DFT (r2SCAN) gives TaRh3Si (space group Cmmm) a volume of 14 Å³ per atom.

DFT (r2SCAN) gives tetragonal Cs2MgNbTe4 (space group I-42m) a volume of 40 Å³ per atom.

DFT (r2SCAN) gives hexagonal BiPO4 (space group P3121) a volume of 15 Å³ per atom. As measured, it has a volume of 15.08 Å³/atom (diffraction).

DFT (r2SCAN) predicts that orthorhombic BaFe2S4 (space group Cccm) has a volume of 25 Å³ per atom.

r²SCAN+rVV10 gives triclinic BaTi2PdAs4 (space group P-1) a volume of 21 Å³ per atom.

DFT (r2SCAN) predicts that Ti4Mn4N (space group Pmna) has a volume of 13 Å³ per atom.

DFT (r2SCAN) gives Zr2Mn5Sn3 (space group Pmm2) a volume of 20 Å³ per atom.

DFT (r2SCAN) predicts that orthorhombic ZrGe3 (space group Cmcm) has a volume of 20 Å³ per atom.

DFT (r2SCAN) gives rhombohedral Co2RhSi (space group R-3m) a volume of 12 Å³ per atom.

DFT (r2SCAN) predicts that monoclinic CuHfVO5 (space group P21/c) has a volume of 11 Å³ per atom.

r²SCAN+rVV10 predicts that tetragonal Mn9C2N4 (space group P42/mnm) has a volume of 10 Å³ per atom.

r²SCANh predicts that α-Sr2CrO4 has a volume of 13 Å³ per atom. In experiments on Sr2CrO4 (Pna21), the volume is 14.80 Å³/atom (diffraction).